How well do first-principles methods describe CaC2-type BaC2?

Lattice constant a: measured: 4.4 Å (CaC2 type) | calculated: DFT (PBE) 4.393 Å; PBE0 4.376 Å; DFT (LDA) 4.258 Å; B3LYP 4.443 Å; revTPSS 4.368 Å; hybrid DFT (HSE06) 4.377 Å; rVV10 4.371 Å; BEEF-vdW 4.42 Å; vdW-DF3-opt2 4.324 Å; DFT (PBEsol) 4.314 Å; MS2 4.36 Å; DFT (r2SCAN) 4.378 Å; vdW-DF2 4.458 Å; revPBE+D3 4.371 Å
Formation energy: measured: -74.9 kJ/mol, or -0.259 eV/atom (formation enthalpy, 298.15 K); -74.057 kJ/mol, or -0.25585 eV/atom (formation enthalpy, 298 K) | calculated: DFT (LDA) 0.202 eV/atom; revPBE+D3 0.06 eV/atom; PET-OMAD-S (machine-learned potential) 0.173 eV/atom; HSEsol 0.078 eV/atom; r2SCAN+rVV10 -0.082 eV/atom; PBE0 0.001 eV/atom; hybrid DFT (HSE06) 0.026 eV/atom; the RPA on formation and cohesion (on r2SCAN's orbitals) -0.2 eV/atom; vdW-DF-cx 0.034 eV/atom; optB86b-vdW -0.005 eV/atom; MS2 0.011 eV/atom; BEEF-vdW, with its ensemble's spread -0.087 eV/atom; DFT (PBE) 0.07 eV/atom; r2SCAN+D3 -0.08 eV/atom
Highest zone-center phonon (calculated without LO-TO splitting): measured: 1832 cm⁻¹ (powder); 1833 cm⁻¹ (Raman) | calculated: rSCAN 1903 cm⁻¹; CHGNet 0.3.0 (machine-learned potential) 1859 cm⁻¹; DFT (r2SCAN) 1892 cm⁻¹; DFT (PBEsol) 1852 cm⁻¹; DFT (PBE) 1845 cm⁻¹; hybrid DFT (HSE06) 1923 cm⁻¹
Lattice constant c: measured: 7.06 Å (C11 type); 7.07 Å (CaC2 type) | calculated: rev-vdW-DF2 7.207 Å; vdW-DF2 7.308 Å; r2SCANh 7.234 Å; DFT (PBEsol) 7.17 Å; rVV10 7.231 Å; vdW-DF-cx 7.193 Å; HSE06+D3 7.16 Å; RPBE 7.3 Å; BEEF-vdW 7.262 Å; DFT (PBE) 7.252 Å; DFT (LDA) 7.113 Å; r2SCAN+rVV10 7.221 Å; hybrid DFT (HSE06) 7.216 Å; DFT (r2SCAN) 7.243 Å
Density: measured: 3.9 g/cm³ (X-ray density); 3.895 g/cm³ (tetragonal, X-ray) | calculated: r2SCAN+rVV10 3.92 g/cm³; DFT (PBE) 3.829 g/cm³; PBE0 3.88 g/cm³; DFT (PBEsol) 4.016 g/cm³; hybrid DFT (HSE06) 3.88 g/cm³; rev-vdW-DF2 3.95 g/cm³; r2SCANh 3.87 g/cm³; DFT (r2SCAN) 3.86 g/cm³